First-principles data

crystal; space group; case; method; remark; result; measured
Zn2Hg2CdS5; Imm2, orthorhombic; biaxial ε∥ = +0.75%, (010) plane; GGA-PBE; -; mean electron mass 0.08 m_e; -
NbKO3; Amm2, orthorhombic; biaxial ε∥ = -0.75%, (100) plane; PET-OMat-S (machine-learned potential); -; volume 13.6 Å³/atom; unstrained NbKO3 (Amm2): volume 12.94 Å³/atom (diffraction)
WC-type NbN; P-6m2, hexagonal; -; GGA-PBE; -; lowest optical phonon at the zone centre (negative if imaginary) 505.0 cm⁻¹; -
MnCuSe2; P3m1, trigonal; -; GGA-PBE; -; volume 22.6 Å³/atom; -
SnMgSTe; P4/mmm, tetragonal; P = 1.5 GPa; TPSS; doubtful; density of states within about 0.2 eV of the Fermi level 0.085 states/eV per atom; -
Na2PdC2; P-3m1; +2% biaxial strain in the (0001) plane, other dimensions held; GLLB-SC; -; mean electron mass 0.31 m_e; -
PbZnCd3SeTe4; C222, orthorhombic; -; GGA-PBE; -; volume 35.8 Å³/atom; -
PtIrNi2Si4; Pm; -; vdW-DF2; -; volume 14.8 Å³/atom; -
Sn2In4Au3; P-3m1, trigonal; P-3m1 ordering, 33% unlike pairs; r²SCAN; -; density of states within about 0.2 eV of the Fermi level 0.329 states/eV per atom; -
Ag2Sc; I4/mmm, tetragonal; -; r²SCAN; -; "density of states within about 0.2 eV of the Fermi level 0.381 states/eV per atom; mean Fermi velocity 5.399 10⁵ m/s"; -
Al5P3As2; R3m, rhombohedral; -; PET-OMAD-S (machine-learned potential); -; "shear modulus (Hill average) 39.47 GPa; Young's modulus (Hill average) 101.1 GPa; elastic constant C11 138.1 GPa; elastic constant C12 51.59 GPa; elastic constant C13 41.82 GPa; elastic constant C33 146.1 GPa"; -
AlYN2; P4/mmm, tetragonal; -; GGA-PBE; -; "density 4.878 g/cm³; mean distance to the nearest neighbour 2.294 Å; lattice constant a 3.267 Å; lattice constant c 4.589 Å; mean distance from the Al site to its 6 nearest neighbours 2.305 Å"; -
PbCoH3; Cmcm, orthorhombic; -; rVV10; -; computed band gap 0.00 eV; -
Ru2SrBaO6; Imm2, orthorhombic; -; SevenNet-l3i5 (machine-learned potential); -; energy of formation -1.72 eV/atom; -
rhombohedral TiBaO3; -; biaxial ε∥ = -1.6%, (10-10) plane; GGA-PBE; doubtful; hole mass (harmonic mean over directions) 1.237 m_e; -
WMoO6; Amm2, orthorhombic; -; GGA-PBEsol; -; longest distance from Mo to its first shell of neighbours 1.885 Å; -